compound  symmetry  system  method  remark  result  experiment
Na2ScO6I  R-3  -  SOGGA  -  formation energy -1.76 eV/atom  -
GeCu2O4  Fddd, No. 70  biaxial ε∥ = -1%, (110) plane  r2SCAN  -  largest spin moment on one atom 0.689 μB; energy relative to the unstrained cell 1.127 meV/atom; mean in-plane stress, positive in tension -1.678 GPa  unstrained GeCu2O4 (I41/amd): ordered moment 0.89 μB (for Cu, 2 K, neutron powder diffraction)
K6OTe2  Fm-3m, No. 225  -  GW (G0W0@HSE06)  -  theoretical smallest direct gap 2.899 eV  -
Sn2C3Si3  R3m, No. 160  -  HSE06  -  formation energy 1.24 eV/atom  -
ordered In0.5Ga0.5As  Pmm2, No. 25  -  r2SCAN  -  formation energy 0.04 eV/atom  -
Ca2AgZn  P4/mmm  -  optB88-vdW  -  formation energy -0.35 eV/atom  -
MgZrSe2  P6_3/mmc, No. 194  -  MS1  -  formation energy -1.30 eV/atom  -
ordered RbGaSi0.5Ge0.5  P-6m2, No. 187  biaxial ε∥ = +1%, (0001) plane  B1WC  -  theoretical smallest direct gap 0.870 eV  -
Y2HfN3  P-3m1, No. 164  -  r²SCAN+SOC  -  volume 13.4 Å³/atom  -
TiCd2  P6/mmm, No. 191  -  LDA  -  elastic constant C13 58.04 GPa; elastic constant C33 178.4 GPa; elastic constant C44 42.95 GPa; largest spin moment on one atom 0.000 μB; Poisson's ratio (Hill average) 0.296; longitudinal speed of sound in a polycrystal 4.596 km/s  -
NbSn2PtS8  P2/m, No. 10  -  HSE06+D3(BJ)  -  theoretical band gap 0.00 eV  -
Ti3AuN  Pm-3m, No. 221  biaxial ε∥ = +2%, (001) plane  HSE06  -  volume 14.1 Å³/atom  -
wurtzite CdO  -  -  PBEsol  -  volume 16.1 Å³/atom  CdO (Fm-3m): volume 12.95 Å³/atom (diffraction)
BCl3  P6_3/m, No. 176  at 3 gigapascals  r²SCAN+D3(BJ)-ATM  -  theoretical band gap 4.61 eV  -
CuAl3P2Te2  P-4m2  -  PBEsol  without LO-TO splitting  highest zone-center phonon 414 cm-1  -
MgPb4Te4Se  C2/m, No. 12  -  HSE06  -  highest zone-centre vibration of the computed cell 173.4 cm⁻¹  -
ordered In0.8Al0.2As0.6Sb0.4  Imm2, No. 44  -  PET-OMat-S (machine-learned potential)  -  elastic Debye temperature 227.5 K  -
ZrAu2  I4/mmm, No. 139  -  PBEsol  -  density 14.72 g/cm³; mean distance to the nearest neighbour 2.883 Å; lattice constant a 3.541 Å; lattice constant c 8.733 Å; mean distance from the Zr site to its 10 nearest neighbours 2.903 Å  a = 3.53 Å (MoSi2 type)
InGaZnO4  R3m, No. 160  uniaxial [1-100] strain of +1.5%  DD-r²SCANH+SOC  -  theoretical band gap 3.97 eV  unstrained InGaZnO4 (R-3m): band gap 3.27 eV (powder, optical gap)
La2GaFeO6  R-3, No. 148  -  PBEsol+U  not the ground state  largest spin moment on one atom 4.154 μB  -
ZnTe  R-3m, No. 166  -  r²SCAN+D3(BJ)  -  mean lattice thermal conductivity at 300 K 5.172 W/(m K); lattice thermal conductivity across the c axis at 300 K 7.189 W/(m K); mean lattice thermal conductivity at 300 K with a single isotope of each element 5.270 W/(m K)  ZnTe (F-43m): thermal conductivity 0.18 W/(cm K) (300 K, lattice part)
Sr2SnO4  Cmce  -1% biaxial strain in the (100) plane  HSE06  -  theoretical smallest direct gap 4.931 eV; energy relative to the unstrained cell 2.379 meV/atom; mean in-plane stress, positive in tension -2.601 GPa  unstrained Sr2SnO4 (Cmce): optical gap 4.6 eV (roughly, at an unstated temperature, by optical absorption)
TaIr  Cmcm, No. 63  -  HSE06  -  lowest optical phonon at the zone centre (negative if imaginary) 116.5 cm⁻¹  -
ScNiAs  F-43m  -0.5% biaxial strain in the (001) plane  PET-OMat-S (machine-learned potential)  -  energy relative to the unstrained cell 0.596 meV/atom; mean in-plane stress, positive in tension -1.163 GPa  -
BeLiVO4  I-4, No. 82  -  PBEsol  -  volume 11.1 Å³/atom  -
Mg2CdZnSe4  P-42m  -  SevenNet-0 (machine-learned potential)  -  shear modulus (Hill average) 16.82 GPa; Young's modulus (Hill average) 45.14 GPa; elastic constant C11 60.36 GPa; elastic constant C12 40.79 GPa; elastic constant C13 41.20 GPa; elastic constant C33 60.82 GPa  -
Zr2N2Se  P63/mmc  -1% biaxial strain in the (0001) plane  PBEsol  -  lowest optical phonon at the zone centre (negative if imaginary) 74.57 cm⁻¹  -
ZrPtSi2  R-3m  -  MS2  -  volume 16.2 Å³/atom  -
SnCu  P6/mmm, No. 191  -  LDA  -  density of states within about 0.2 eV of the Fermi level 0.385 states/eV per atom; energy relative to the P63/mmc structure 115.2 meV/atom  -
ZrTiNSe  R3m, No. 160  -  PBEsol  -  bulk modulus 172 GPa  -
Si3C  P3m1, No. 156  at 20 gigapascals  GAM  -  theoretical band gap 0.00 eV  -
CTe2  Ibam, No. 72  -  M06-SX  -  theoretical smallest direct gap 0.835 eV  -